DFT results

hybrid DFT (HSE06) run on IrAgTe₄ in P2/m, at 1 GPa (remark: without LO-TO splitting) finished: highest zone-center phonon frequency = 194 cm-1
DFT (PBEsol) run on Co2PtNi2 in C2/m (remark: without LO-TO splitting) finished: highest zone-center phonon frequency = 253 cm-1
DFT (PBEsol) run on MoCoP in P-62m finished: elastic constant C33 = 430.9 GPa, elastic constant C44 = 151.5 GPa, Poisson's ratio (Hill average) = 0.283, longitudinal speed of sound in a polycrystal = 7.347 km/s, transverse speed of sound in a polycrystal = 4.043 km/s, elastic Debye temperature = 589.0 K
DFT (r2SCAN) run on ordered Hg₀.₄Zn₀.₆Se₀.₂Te₀.₈ in R3m, on the lattice of Cd2Zn3SeTe4 finished: mean distance to the nearest neighbour = 2.648 Å, mean distance from the Hg site to its 4 nearest neighbours = 2.734 Å
r2SCAN+D3(BJ) run on Bi2Sb2SSeTe4 in Cm, +2% uniaxial strain along [001] (remark: without LO-TO splitting) finished: highest zone-center phonon frequency = 216 cm-1
r2SCAN+D3(BJ) run on TaSe₂ in R-3m, -2.25% uniaxial strain along [11-20], other dimensions held finished: mean distance to the nearest neighbour = 2.580 Å, shortest distance from Se to its first shell of neighbours = 2.580 Å, longest distance from Se to its first shell of neighbours = 2.589 Å
mBEEF run on SrPdF₆ in Fm-3m, +3% biaxial strain in the (001) plane, other dimensions held finished: energy relative to the unstrained cell = 12.49 meV/atom, mean in-plane stress, positive in tension = 3.312 GPa
DFT (r2SCAN) run on Ta₂V₃Cr in R-3m (remark: without LO-TO splitting) finished: highest zone-center phonon frequency = 395 cm-1
SG4 run on Mg₂Zn₄S₃Te₃ in P3m1 finished: elastic constant C13 = 34.94 GPa, elastic constant C33 = 99.37 GPa, elastic constant C44 = 13.02 GPa, Poisson's ratio (Hill average) = 0.345, longitudinal speed of sound in a polycrystal = 4.220 km/s, transverse speed of sound in a polycrystal = 2.050 km/s
PET-OMAD-S (machine-learned potential) run on ordered In₀.₂₅Al₀.₇₅As₀.₅Sb₀.₅ in R3m, -3% biaxial strain in the (0001) plane (remark: without LO-TO splitting) finished: highest zone-center phonon frequency = 356 cm-1
MS-B86bl run on Ag₂Au₃Zn in P4/mmm finished: volume = 16.5 Å³/atom
hybrid DFT (HSE06) run on Sr₂CaSe₃ in P-3m1 finished: theoretical band gap = 3.06 eV
DFT (PBEsol) run on BeZn₃S₃Te in P3m1 finished: volume = 20.0 Å³/atom
DFT (r2SCAN) run on scheelite-type ScVO4 in I41/a, -0.75% biaxial strain in the (001) plane finished: strain normal to the (001) plane = 0.725 %
DFT (r2SCAN) run on Pd₅InAs in P4/mmm finished: phonon-limited resistivity at 300 K = 13.0 μΩ cm
PET-MAD-S 1.6 (machine-learned potential) run on AuBiO₄ in I-4 (remark: without LO-TO splitting) finished: highest zone-center phonon frequency = 610 cm-1
DFT (PBEsol) run on zinc-blende CdSe in F-43m, -3% uniaxial strain along [110] finished: volume = 27.9 Å³/atom; vs experimental value: unstrained CdSe (P63mc): volume 28.05 Å³/atom (diffraction)
PET-OMat-S (machine-learned potential) run on AcInSe₂ in R-3m finished: volume = 34.6 Å³/atom
HSE06+D3(BJ) run on Cd2N2Se3S3 in P1 finished: formation energy = 0.16 eV/atom
DFT (PBEsol) run on Ca2NF in Fd-3m finished: static dielectric constant = 19.4
DFT (PBEsol) run on Ta₄Ge₃P in C2 finished: transverse speed of sound in a polycrystal = 2.362 km/s, elastic Debye temperature = 307.4 K
HSE06+BSE run on CsAlSe₂ in Ama2, on the lattice of CsAlTe2 finished: binding energy of the lowest direct exciton = 0.735 eV
DD-RSH-CAM+SOC run on In₂O₃ in C2/m, on the lattice of Sc2O3 finished: theoretical band gap = 3.89 eV; vs experimental value: unstrained In2O3 (Ia-3): band gap 2.6 eV
r2SCAN+SOC run on Rh2SbAsSe2 in P21 finished: hole mass (harmonic mean over directions) = 0.357 m_e, energy of mixing from RhSbSe and RhAsSe in the P213 structure = 26.19 meV/atom